| Compound | Symmetry | System | observed | Theory | Remark | Result |
|---|---|---|---|---|---|---|
| Ru2Co2Ni | I4mm | - | - | PBEsol | doubtful | magnetic moment 0.30 μB/atom |
| RbTaCl6 | C2/m | - | - | sX-LDA | - | computed smallest direct gap 3.365 eV; hole mass (harmonic mean over directions) 1.921 m_e |
| monoclinic SnY₂GeO₇ | Cm | - | - | PBEsol | - | electron effective mass 0.45 m_e |
| rhombohedral ZrAl₂BaO₆ | R32 | in the BaAl₂TiO₆ lattice | - | GW (G0W0@r²SCAN) | - | computed band gap 4.83 eV |
| monoclinic ordered Cd₀.₈Zn₀.₂Se₀.₆S₀.₂Te₀.₂ | C2 | C2 ordering, 50% unlike pairs | - | HSE06 | - | computed band gap 1.37 eV |
| tetragonal Ir₂PdCu₃Fe₆ | P4/mmm | - | - | r2SCAN | - | computed band gap 0.00 eV |
| orthorhombic Al₆W₂Ti | C222 | - | - | PBEsol+DMFT | - | largest lasting moment of a d shell in the paramagnet 0.358 μB; largest instantaneous moment of a d shell 1.673 μB; mass enhancement of the quasiparticles 1.126 |
| rhombohedral Li₅HF₄ | R3̄m | +1.5% (0001) biaxial strain | - | HSE06 | - | strain normal to the (0001) plane -0.462 % |
| Mg6S3SeTe2 | Cm | - | - | r2SCAN | - | electron effective mass 0.26 m_e |
| trigonal IrCo | P3m1 | - | - | TM | - | magnetic moment 0.84 μB/atom |
| monoclinic C₂MgN₂Se₂ | P2₁/c | pressurized to 4.5 GPa | - | HSE12s | - | computed band gap 3.70 eV |
| tetragonal Pt₅Mn₄ | I4/mmm | - | - | HSE03 | not the ground state | density of states within about 0.2 eV of the Fermi level 0.283 states/eV per atom; spin polarisation near the Fermi level -8.74 %; largest spin moment on one atom 4.287 μB |
| cubic Cu₂NiTi | F4̄3m | - | - | LDA | doubtful: it includes the strain energy of another functional's geometry | energy relative to the P4/nmm structure 27.27 meV/atom |
| Ca2LaTaO6 | P21/c | - | - | r2SCAN | - | electron effective mass 1.16 m_e |
| monoclinic PuNaKCl₆ | Cm | - | - | HSE06 | - | largest spin moment on one atom 4.248 μB |
| rhombohedral Ni₂NbSi₃ | R3m | - | - | PET-OMat-S (machine-learned potential) | without LO-TO splitting | highest zone-center phonon 363 cm-1 |
| Mn2Cu9Sb | P4/mmm | at 3 GPa | - | r2SCAN | - | magnetic moment 0.75 μB/atom |
| keatite (silica) | - | - | SiO2 (α-quartz, P3121): band gap = 8.9 eV | HSE06 | - | computed band gap 7.50 eV |
| monoclinic CdCu₂GeS₃Te | Cm | - | - | PBEsol | - | volume 21.3 Å³/atom |
| L12 Pt₃V | - | - | saturation moment per atom = 0.025 μB (4.2 K, high-field magnetization to 150 kOe) | SOGGA | doubtful | magnetic moment 0.31 μB/atom |
| tetragonal AuRbCs₄O₂Se | P4/mmm | - | - | AM05 | - | computed band gap 1.42 eV |
| rhombohedral PdCoGeSi₃ | R3m | in the CoNiGeSi₃ lattice | - | PBEsol | - | density of states within about 0.2 eV of the Fermi level 0.156 states/eV per atom; shear modulus (Hill average) 47.97 GPa; Young's modulus (Hill average) 134.8 GPa; elastic constant C11 310.5 GPa; elastic constant C12 186.1 GPa; elastic constant C13 207.0 GPa |
| orthorhombic AlCu₃Pt | Imm2 | +3.38% [001]/[100] shear strain | - | r²SCAN+D3(BJ)-ATM | - | computed band gap 0.00 eV |
| delta-SnAu | - | - | - | LAK | - | density of states within about 0.2 eV of the Fermi level 0.330 states/eV per atom; mean Fermi velocity 11.97 10⁵ m/s |